Computed values

LDA run on TaWMo3P5 [P3m1] finished: lattice constant a = 3.204 Å, lattice constant c = 15.96 Å
GGA-PBEsol run on trigonal ordered In0.25Ga0.25Al0.5P [P3m1] finished: lattice constant a = 3.921 Å, lattice constant c = 12.94 Å, density = 3.493 g/cm³, mean distance to the nearest neighbour = 2.384 Å, shortest distance between two atoms = 2.359 Å
GGA-PBEsol run on IrO2 [P42/mnm] finished: lattice constant a = 4.479 Å, lattice constant c = 3.156 Å, density = 11.76 g/cm³, mean distance to the nearest neighbour = 1.955 Å, shortest distance between two atoms = 1.955 Å; vs experiment: a = 4.49, c = 3.14 Å (rutile), density 11.7 g/cm³ (tetragonal, 298 K)
LDA run on alpha-silicon nitride, O_N (site 4 of 4), substitution level 1/16 finished: lattice constant a = 7.762 Å, lattice constant c = 5.607 Å, mean distance from the doped site to its 3 nearest neighbours = 1.793 Å, change in volume per atom = 0.614 %
GGA-PBEsol run on tetragonal Al5In2As7 [I-4m2] finished: lattice constant a = 4.099 Å, lattice constant c = 40.52 Å
GGA-PBEsol run on L10 NiPt [P4/mmm] finished: lattice constant a = 2.683 Å, lattice constant c = 3.565 Å, density = 16.43 g/cm³, mean distance to the nearest neighbour = 2.603 Å, mean distance from Ni to its 12 nearest neighbours = 2.629 Å
GGA-PBEsol run on ordered AlTe0.5Se0.25S0.25, As_S in a sheet, substitution level 1/4 finished: lattice constant a = 3.870 Å, lattice constant b = 6.709 Å, height between the outermost atoms = 5.096 Å, mean distance from the doped site to its 3 nearest neighbours = 2.470 Å, change in area per atom = 1.433 %
GGA-PBE run on beta-manganese pyrovanadate [C2/m], Ti_V, with 16.7% titanium finished: lattice constant a = 6.401 Å, lattice constant b = 8.721 Å, lattice constant c = 5.084 Å, mean distance from the doped site to its 4 nearest neighbours = 1.854 Å, change in volume per atom = -0.277 %
PBE+D3(BJ) run on trigonal SnZrS4 [P3m1], I_S (site 3 of 8), substitution level 1/24 finished: lattice constant a = 3.669 Å, lattice constant c = 23.65 Å, mean distance from the doped site to its 3 nearest neighbours = 3.012 Å, change in volume per atom = 2.791 %
GGA-PBEsol run on tetragonal Ni5Pt2Fe [P4/mmm], Pd_Ni (next to 8 Ni and 4 Pt), with 5% palladium finished: lattice constant a = 5.149 Å, lattice constant c = 3.595 Å, mean distance from the doped site to its 12 nearest neighbours = 2.613 Å, change in volume per atom = 1.203 %
GGA-PBEsol run on rhombohedral SnTi2CdO6 [R3] finished: lattice constant a = 5.270 Å, lattice constant c = 15.39 Å
GGA-PBE run on tetragonal ordered GaP0.2As0.8 [I-4], Sn_Ga (next to 3 As and 1 P), substitution level 1/15 finished: lattice constant a = 9.090 Å, lattice constant c = 5.755 Å, mean distance from the doped site to its 4 nearest neighbours = 2.638 Å, change in volume per atom = 2.891 %
GGA-PBEsol run on trigonal ScYIn2N4 [P3m1] finished: lattice constant a = 3.594 Å, lattice constant c = 11.18 Å, density = 5.570 g/cm³, mean distance to the nearest neighbour = 2.143 Å, mean distance from Sc to its 4 nearest neighbours = 2.132 Å
GGA-PBE run on monoclinic Rh5Ir [C2/m] finished: lattice constant a = 14.10 Å, lattice constant b = 2.712 Å, lattice constant c = 4.698 Å, density = 13.86 g/cm³, mean distance to the nearest neighbour = 2.701 Å, β of the conventional cell = 109.5 °
r²SCAN run on orthorhombic Al6TaTi [Cmmm] finished: lattice constant a = 5.408 Å, lattice constant b = 8.551 Å, lattice constant c = 5.408 Å
GGA-PBE run on ordered Mg0.5Zn0.5O, (001) thin film, film thickness ~9 Å, {100}-oriented with respect to the parent cubic axes finished: lattice constant a = 4.283 Å, lattice constant b = 4.283 Å, mean distance to the nearest neighbour = 2.122 Å, height between the outermost atoms = 6.598 Å
GGA-PBE run on monoclinic Al2Ni3Sb2 [Cm] finished: lattice constant a = 11.75 Å, lattice constant b = 3.943 Å, lattice constant c = 5.101 Å, density = 6.902 g/cm³, mean distance to the nearest neighbour = 2.502 Å, β of the conventional cell = 105.4 °
GGA-PBE run on orthorhombic magnesium orthostannate (Mg2SnO4) [Pbam] finished: lattice constant a = 5.214 Å, lattice constant b = 9.939 Å, lattice constant c = 3.109 Å, density = 4.768 g/cm³, mean distance to the nearest neighbour = 2.052 Å, shortest distance between two atoms = 2.024 Å; vs experiment: Mg2SnO4 (Fd-3m): density 4.74 g/cm³
GGA-PBEsol run on orthorhombic Al3Pd5 [Pbam] finished: lattice constant a = 5.358 Å, lattice constant b = 10.50 Å, lattice constant c = 4.015 Å; vs experiment: a = 5.35, b = 10.41, c = 4.03 Å (diffraction, on the paper's own axes)
GGA-PBE run on ferroelectric lithium niobate [R3c], Cd_Li, with 12.5% cadmium finished: lattice constant a = 5.260 Å, lattice constant c = 13.99 Å, mean distance from the doped site to its 6 nearest neighbours = 2.355 Å, change in volume per atom = 2.807 %
r²SCAN run on orthorhombic ordered Mg0.25Cd0.75O [Amm2] finished: lattice constant a = 3.513 Å, lattice constant b = 8.686 Å, lattice constant c = 8.319 Å
GGA-PBE run on Hf4AlN3 [P63/mmc] finished: lattice constant a = 3.196 Å, lattice constant c = 24.82 Å
GGA-PBEsol run on MgCd3Se2Te2 [Pm] finished: lattice constant a = 7.249 Å, lattice constant b = 4.440 Å, lattice constant c = 7.662 Å
PBE+D3(BJ) run on monoclinic ZrHf2S6 [C2/m] finished: lattice constant a = 13.08 Å, lattice constant b = 3.616 Å, lattice constant c = 8.496 Å, density = 5.457 g/cm³, mean distance to the nearest neighbour = 2.542 Å, β of the conventional cell = 103.9 °